Simulation summary

GGA-PBEsol gives antiperovskite Ca3NBi (remark: without LO-TO splitting) an ω_max(Γ) of 303 1/cm.
GGA-PBE predicts that Fe2IrNi5 [I4/mmm] (remark: doubtful) has a mean density of states in a window of roughly ±0.2 eV centred on EF of 0.802 states/eV per atom.
PBE+D3(BJ) gives InBNAs [P-6m2] an atomic volume of 18.0 Å^3/atom.
PBE+D3(BJ) predicts that Nb2WMoS8 [Pmm2] (-2% biaxial strain in the (010) plane) has a mean density of states in a window of roughly ±0.4 eV centred on EF of 0.449 states/eV per atom, an elastic strain energy of 12.00 meV atom⁻¹ and a direction-averaged in-plane stress σip (positive for tension) of -5.350 GPa.
As measured, Li2S (Fm-3m) has a bulk modulus of 52 GPa. PET-OMAD-S+D3(BJ) (machine-learned potential) gives cubic Li2S a B0 of 45 GPa.
In experiments on CdS (F-43m), the band gap is 2.42 eV (sphalerite, 298 K). PBE+D3(BJ) predicts that zinc-blende CdS has a calculated energy gap of 1.10 eV.
As measured, S (Fddd) has a volume of 25.78 Å³/atom (diffraction). DFT-LDA gives S [P3121] an atomic volume of 20.8 Å^3/atom.
GGA-PBEsol gives Ga3AlN4 [Cm] (+2.4% uniaxial strain along [001], other dimensions held) an elastic strain energy of 6.716 meV atom⁻¹ and a tension-positive uniaxial stress of 8.132 GPa.